Calculated properties

Calculations on hexagonal BaPt4Al6 in P-6m2 with HSE yield a density of states within about 0.4 eV of the Fermi energy of 0.294 states/eV per atom.
Calculations on monoclinic CuNiZn2Si in P2/m with r2SCAN+rVV10 (remark: doubtful) yield a density of states within about 0.4 eV of the Fermi energy of 0.242 states/eV per atom.
With GGA-PBEsol, we obtain for the tetragonal Sr5Mg4Zn(101) surface in P4/mmm (film 11.9 angstroms in thickness) an electron work function of 2.87 eV.
With vdW-DF2, we obtain for orthorhombic Ti3GeC in Cmcm (remark: doubtful: it includes the strain energy of another functional's geometry) a ΔEf of -0.65 eV/atom.
Calculations on the rhombohedral PtCu3(11-20) surface in R-3m (film 6.6 angstroms in thickness) with r²SCAN (remark: doubtful: the k-mesh, or the interpolation on it, may be too coarse) yield a density of states within about 0.2 eV of the Fermi energy of 0.474 states/eV per atom.
Calculations on the Sb_Te defect in monoclinic Pt2Se3Te in Pm (substituted fraction x = 1/4) with r2SCAN+D3(BJ) yield a density of states within about 0.4 eV of the Fermi energy of 0.233 states/eV per atom.
Calculations on the (11-20) surface of CsCoF3 in P63/mmc (6.2 Å film) with r²SCAN yield an electron affinity (EA) of 2.66 eV.
Calculations on rhombohedral TiNbC in R3m with r²SCAN yield a ΔEf of -0.66 eV/atom.
With r²SCAN, we obtain for a substitutional vanadium impurity at the Mn site in tetragonal MnNiCu2 in I4/mmm (substituted fraction x = 1/9) a density of states within about 0.4 eV of the Fermi energy of 0.459 states/eV per atom, a spin polarization P close to the Fermi level of 0.11 %, a total spin magnetic moment of the cell of 35.62 Bohr magnetons and a highest spin moment of any atom of 3.838 Bohr magnetons.
Calculations on CdZn3Se3Te in R3m with DFT-LDA yield a computed widest DOS gap near the Fermi level EF of 0.600 eV and a computed HOMO-LUMO energy gap ΔEHL of 0.600 eV.
Calculations on the Sc_i^0 defect in trigonal Ba3Sc2WO9 in P-3m1 (30-atom simulation cell, with respect to the elemental phases) with GGA-PBEsol yield a formation energy E_f of 3.13 eV.
With GGA-PBEsol, we obtain for the Rb_Sr defect in monoclinic Sr2PrSbO6 in P21/c (25% Rb doping) an a of 5.887 Å, a lattice parameter b of 5.929 Å, a c-axis length of 10.18 Å, a mean distance between the dopant and its 8 nearest neighbours of 2.921 Å and a per-atom volume change ΔV/V0 of -0.171 %.
With r²SCAN, we obtain for a neutral Si-on-Te antisite in Na2SiTeO6 in R3 (40-atom cell) a computed HOMO-LUMO energy gap ΔEHL of 1.390 eV.
With r²SCAN, we obtain for the Cd_Ca defect in C15 CaRh2 (substituted fraction x = 1/8) a density of states within about 0.4 eV of the Fermi energy of 0.907 states/eV per atom.
With r²SCAN, we obtain for the tetragonal Fe2NiP(110) surface in I-4 (film 12.5 angstroms in thickness) an electron work function of 4.56 eV.
With GGA-PBEsol, we obtain for the Ta_V^0 defect (site 3 of 3) in tetragonal VTaC2 in P4mm (48-atom simulation cell, with respect to the elemental phases) a formation energy E_f of -0.41 eV.
Calculations on an isolated sheet of monoclinic Tl2ReBr6 in C2/m (layer number N = 1) with vdW-DF2 (remark: not the ground state; doubtful: it includes the strain energy of another functional's geometry) yield a ΔEf of -0.77 eV/atom.
With HSE, we obtain for the (11-20) surface of Y3Sc2 in R-3m (6.8 Å film) (remark: doubtful: it includes the strain energy of another functional's geometry) a surface energy σ of 1.13 J/m2.
Calculations on trigonal Cd2Hg2SSe3 in P3m1 with MACE-MPA-0 (machine-learned potential) (remark: without LO-TO splitting) yield a highest phonon wavenumber at q = 0 (without LO–TO splitting) of 242 cm⁻¹.
With HSE, we obtain for the monoclinic Na2Cu2ZrS4(010) surface in C2/m (film 3.7 angstroms in thickness) an electron affinity (EA) of 2.53 eV.
Calculations on monoclinic PtGaS in P21 with GGA-PBEsol (remark: without LO-TO splitting) yield a highest phonon wavenumber at q = 0 (without LO–TO splitting) of 369 cm⁻¹.
With r²SCAN, we obtain for the beta-UCdO4(010) surface (film 7.1 angstroms in thickness) a computed Eg of 2.20 eV.
With GGA-PBEsol, we obtain for the Pd_Pt^0 defect in tetragonal PtPdCu6 in P4/mmm (supercell size: 32 atoms) a density of states within about 0.4 eV of the Fermi energy of 0.424 states/eV per atom.
Calculations on hexagonal MnCoGe in P63/mmc with GGA-PBEsol yield a density of states within about 0.4 eV of the Fermi energy of 0.785 states/eV per atom, a spin polarization P close to the Fermi level of -11.90 % and a highest spin moment of any atom of 2.497 Bohr magnetons. In the lab, MnCoGe (P63/mmc) shows an ordered moment of 2.4 μB (hexagonal Ni2In-type, for Mn, NMR).
With GGA-PBEsol, we obtain for the Sc_La defect in rhombohedral La2Y2Zr3O12 in R-3 (substituted fraction x = 1/4) a substitutional energy of 0.39 eV.
Calculations on a neutral Pb vacancy in MgPb2S2Se in I4/mmm (30-atom cell, from the pure elements) with LAK (remark: doubtful: it includes the strain energy of another functional's geometry) yield a formation energy E_f of 2.80 eV.
Calculations on the monoclinic NaAsS2(001) surface in C2/c (film 11.0 angstroms in thickness) with GGA-PBEsol yield a surface energy σ of 0.19 J/m2.
With GGA-PBEsol, we obtain for YBiO3 in R3c a computed widest DOS gap near the Fermi level EF of 3.099 eV and a computed HOMO-LUMO energy gap ΔEHL of 3.099 eV. When YBiO3 (defective fluorite-type cubic, Fm-3m) is measured, the smallest direct gap is 3.6 eV (film, spectroscopic ellipsometry and optical transmission).
Calculations on iridium incorporated on the bismuth sublattice (site 2 of 2) in rhombohedral BaBiO₃ (1 out of 8) with rev-vdW-DF2 yield a total spin magnetic moment of the cell of 2 Bohr magnetons and a highest spin moment of any atom of 1.145 Bohr magnetons.
With DFT-LDA, we obtain for a (110)-oriented film of MgNbCo2 (thickness: approx. 11 Å) a total magnetic moment per atom of 0.00 μB/atom.
With vdW-DF2, we obtain for the Ca_Mg defect in tetragonal MgTiZn6 in P4/mmm (substituted fraction x = 1/4) (remark: doubtful: it includes the strain energy of another functional's geometry) a substitutional energy of -0.46 eV.
With GGA-PBEsol, we obtain for monoclinic Co2SnGe in P21/c a density of states within about 0.4 eV of the Fermi energy of 0.887 states/eV per atom, a Hill-averaged shear modulus GH of 62.70 GPa, a Hill-averaged Young's modulus of 165.3 GPa, a polycrystalline Poisson's ratio ν (Hill average) of 0.318, an aggregate compressional wave velocity VP of 5.122 km s⁻¹ and a shear sound speed (polycrystalline) of 2.646 km s⁻¹.